crystal, symmetry, case, expt., theory, remark, result
rock-salt AlSb, Fm-3m, -, AlSb (F-43m): highest zone-centre phonon 319 cm⁻¹ (infrared reststrahlen reflectivity), PET-OMAD-S (machine-learned potential), without LO-TO splitting, top optical phonon 169 cm⁻¹
Sn6C5, C2/m, -, -, DFT-PBEsol, -, energy of formation 1.13 eV per atom
wurtzite InSb, P63mc, started as wurtzite, "InSb (F-43m): shear modulus 22.1 GPa (isotropic average of measured elastic constants); InSb (zincblende, F-43m): Young's modulus 61.9 GPa (isotropic polycrystal average)", r²SCAN+SOC, doubtful, shear modulus (Hill average) 21.16 GPa; Young's modulus (Hill average) 54.58 GPa; elastic constant C11 74.28 GPa; elastic constant C12 31.95 GPa; elastic constant C13 22.17 GPa; elastic constant C33 88.46 GPa
M'-type LuTaO₄, -, "(001) biaxial strain, ε = +3%", unstrained LuTaO4 (P2/c): volume 11.92 Å³/atom (diffraction), DFT-PBEsol, -, volume 12.3 Å³ per atom
α-Ga₂O₃, R3̄c, at 3 GPa, "Ga2O3 (α, corundum, R-3c) at ambient pressure: band gap 5.1 eV", revPBE, -, calculated band gap 2.26 eV
ordered Hf₀.₂₅Zr₀.₅Ti₀.₂₅N, Pmm2, "(001) biaxial strain, ε = -1.5%", -, DFT (LDA), -, density of states within about 0.2 eV of the Fermi level 0.347 states/eV per atom
Ge₂Si, C2/m, -, -, DFT-PBE, -, calculated band gap 0.35 eV
ordered PbZr₀.₅Ti₀.₅O₃, I4mm, -, -, SevenNet-l3i5 (machine-learned potential), -, volume 14.2 Å³ per atom
LaAgO₂, P6₃/mmc, -, -, GW (G0W0 from PBE), -, calculated band gap 4.14 eV
ZrTiFeCo₃, P3̄m1, -, -, DFT-PBE, -, net moment 0.46 μB per atom
InScAl2N4, P3m1, +2% biaxial strain in the (10-10) plane, -, rVV10, -, volume 13.4 Å³ per atom
MgTiOs₂C₄, P4mm, -, -, DFT (LDA), doubtful: it includes the strain energy of another functional's geometry, energy of formation 0.52 eV per atom
CuC₂N₂S₂, -, ultrathin sheet, -, r²SCAN+SOC, -, density of states within about 0.2 eV of the Fermi level 0.207 states/eV per atom
ordered WS₀.₅Se₁.₅, -, ultrathin sheet, -, DFT (r2SCAN), -, mean electron mass 0.33 electron masses
In₂NAs, R3m, -, -, DFT-PBE, -, volume 22.2 Å³ per atom
SrIn₂Ag, P4/mmm, uniaxial [100] strain of +1.5%, -, DFT-PBEsol, without LO-TO splitting, top optical phonon 135 cm⁻¹
TaNb₂TiCo₈, P3m1, -, -, DFT-PBE, -, lattice constant a 4.754 Å; lattice constant c 7.702 Å; density 9.762 g/cm³; mean distance to the nearest neighbour 2.485 Å; shortest distance from Ti to its first shell of neighbours 2.746 Å; longest distance from Ti to its first shell of neighbours 2.904 Å
SrSc₂TiO₆, R32, -, -, MACE-MPA-0 (machine-learned potential), -, volume 13.0 Å³ per atom
B32 LiIn, -, -, -, DFT-PBEsol, without LO-TO splitting, top optical phonon 285 cm⁻¹
FeCo₂, P6̄m2, at 12 GPa, -, DFT-PBEsol, doubtful, lattice constant a 2.409 Å; lattice constant c 11.54 Å; density 9.951 g/cm³; mean distance to the nearest neighbour 2.366 Å; shortest distance from Co to its first shell of neighbours 2.354 Å; longest distance from Co to its first shell of neighbours 2.409 Å
VTaSe₄, Cmmm, "under uniaxial strain of +1.5% in the [001] direction, other dimensions fixed", -, DFT-PBE, -, "density of states within about 0.2 eV of the Fermi level 0.687 states/eV per atom; spin polarisation near the Fermi level 75.83 %; largest spin moment on one atom 1.647 μB; energy relative to the unstrained cell 1.275 meV/atom; uniaxial stress, positive in tension 1.400 GPa"
K₂ZnO₂, Immm, -, -, AM05, -, energy of formation -1.21 eV per atom
Pt₃IrAl₄, R3, uniaxial [0001] strain of +1%, -, DFT-PBEsol, -, lattice constant a 6.860 Å; lattice constant c 8.460 Å; density 12.79 g/cm³; mean distance to the nearest neighbour 2.569 Å; shortest distance from Pt to its first shell of neighbours 2.574 Å; longest distance from Pt to its first shell of neighbours 3.027 Å
CaTe, P6₃/mmc, -, CaTe (Fm-3m): optical gap 4.1 eV, HSE06@PBE, -, calculated band gap 2.85 eV